First-principles data

We ran HSE06 on Zn6TiO8 in Fm-3m (+1.5% uniaxial strain along [111], other dimensions held) and found that its theoretical electronic band gap is 3.21 eV. When ordered Na0.5K1.5S in P-4m2 is calculated with DD-RSH-CAM, the theoretical electronic band gap is 4.40 eV. We ran HSE06 on ordered Mg0.75Cd0.25O in Pmmm and found that its theoretical electronic band gap is 3.42 eV. We ran SCAN+rVV10 on ordered Sc0.5Al0.5N in R-3m and found that its theoretical electronic band gap is 1.12 eV. We ran PBE0+SOC on OsSi4P4 in P1 and found that its theoretical electronic band gap is 2.62 eV. When FeSn2 in P4/mmm is calculated with HSE06, the theoretical electronic band gap is 0.00 eV. When TiMoGe4 in C2/m is calculated with WC, the theoretical electronic band gap is 0.00 eV. When Ba2CrSbO6 in Fm-3m (+1.5% (111) biaxial strain, out-of-plane dimension fixed) is calculated with HSE06, the theoretical electronic band gap is 2.61 eV. When Zn4SeSPo2 in I-4 (uniaxially strained by +3% along [110]) is calculated with HSEsol, the theoretical electronic band gap is 1.20 eV. When delafossite PtCoO2 (-1.2% biaxial strain parallel to (0001)) is calculated with HSE06, the theoretical electronic band gap is 0.00 eV. As measured, unstrained PtCoO2 (delafossite 3R, R-3m) has a band gap of 0 eV (metallic, no gap). We ran DD-r2SCANH on Sr4N2Se in Cmcm and found that its theoretical electronic band gap is 1.57 eV. We ran DD-RSH-CAM on BeSnPAs in I2_12_12_1 and found that its theoretical electronic band gap is 1.39 eV. We ran HSE06 on GaAsO4 in C222_1 and found that its theoretical electronic band gap is 5.50 eV. When Pb3Sn2Se4Te in R3m is calculated with vdW-DF3-opt2 (remark: doubtful: the gap is so narrow that the bands may be crossed or inverted), the theoretical electronic band gap is 0.09 eV. We ran r2SCAN+D4 on Ga4AlN5 in I-4 and found that its theoretical electronic band gap is 2.68 eV. Experiment gives Al0.2Ga0.8N (alloy, P63mc) an optical gap of 3.88 eV (film, 298 K, n-type, on sapphire, transmission cut-off near 320 nm, optical transmission). We ran GW (G0W0 from PBEsol) on Ga2SbP in I-42d and found that its theoretical electronic band gap is 1.53 eV. We ran TPSSh on ordered CdS0.4Se0.6 in Imm2 and found that its theoretical electronic band gap is 1.50 eV. When ramsdellite TiO2 in Pnma is calculated with DD-PBE0, the theoretical electronic band gap is 4.18 eV. In the lab, TiO2 (phase not stated) shows a band gap of 3.05 eV (at T above 800 K). We ran mBJ on PbCl4 in C2/c and found that its theoretical electronic band gap is 2.70 eV. When wolframite-type ScTaO4 in P2/c is calculated with HSE12s+SOC, the theoretical electronic band gap is 6.20 eV. We ran LDA on RbNa2P in Fm-3m and found that its theoretical electronic band gap is 0.70 eV. We ran LDA on LiSrAs in P6_3/mmc and found that its theoretical electronic band gap is 1.00 eV. We ran HSE06+D3(BJ) on Rh3P3I5Cl in P31m and found that its theoretical electronic band gap is 0.56 eV. When YAsS2 in Cm is calculated with HSE06, the theoretical electronic band gap is 1.76 eV.